compound	symmetry	system	measured	method	remark	result
TiPtS3Se	Cm	neutral V_Pt center, 36-atom cell	-	r²SCAN+D3(BJ)	-	computed widest gap near the Fermi level 0.608 eV; computed gap between filled and empty levels 0.608 eV
alpha-zinc phosphide	P4_2/nmc	Bi_P center (site 1 of 3), 1 in 16	undoped Zn3P2 (P42/nmc): band gap = 1.51 eV (300 K)	HSE06	-	computed widest gap near the Fermi level 0.797 eV; computed gap between filled and empty levels 0.797 eV
K3Na3Bi2	P3m1	Cs substituting for K (next to 4 Bi, 1 K and 6 Na), 1 in 12	-	revPBE0+SOC	doubtful: the k-mesh, or the interpolation on it, may be too coarse	computed widest gap near the Fermi level 0.339 eV; computed gap between filled and empty levels 0.339 eV
Au2BrI	Cmme	neutral I_Br center, 32-atom cell	-	rVV10	-	computed widest gap near the Fermi level 1.147 eV; computed gap between filled and empty levels 1.147 eV
B5PAs2Sb2	Imm2	neutral O_i center, 50-atom cell	-	HSEsol+SOC	-	computed widest gap near the Fermi level 1.008 eV; computed gap between filled and empty levels 1.008 eV
beta-iron disilicide	-	Cr_Fe center (site 2 of 2), 1 in 8	undoped FeSi2 (beta (orthorhombic), Cmce): band gap = 0.81 eV (single crystal, 4 K, optical transmission)	HISS+SOC	doubtful	computed widest gap near the Fermi level 1.380 eV
chalcopyrite CdGeP2	I-42d	Cl substituting for P, 1 in 16	undoped CdGeP2 (I-42d): band gap = 1.8 eV (0 K)	DD-RSH-CAM	-	computed widest gap near the Fermi level 1.142 eV; computed gap between filled and empty levels 1.142 eV
Ga8As7Sb	P3m1	-	-	HSE06	-	computed widest gap near the Fermi level 0.498 eV; computed gap between filled and empty levels 0.498 eV
KSr2InBr6	R3	Te_Br center (site 1 of 2), 1 in 18	-	HSE06	-	computed widest gap near the Fermi level 2.401 eV; computed gap between filled and empty levels 1.233 eV; net spin moment of the cell 1 μB; largest spin moment on one atom 0.286 μB
LiNbOsSn	F-43m	Al_Sn center, 25% Al	-	r²SCAN+SOC	-	computed widest gap near the Fermi level 0.271 eV; computed gap between filled and empty levels 0.000 eV
Mg3V2O8	Cmce	Hf substituting for V, 1 in 4	undoped Mg3V2O8 (Cmce): optical gap = 3.85 eV (fundamental absorption boundary, optical absorption)	r²SCAN+D3(BJ)	-	computed widest gap near the Fermi level 3.127 eV; computed gap between filled and empty levels 0.022 eV
Ti3SiO8	Cm	-	-	vdW-DF-cx	-	computed widest gap near the Fermi level 2.696 eV; computed gap between filled and empty levels 2.696 eV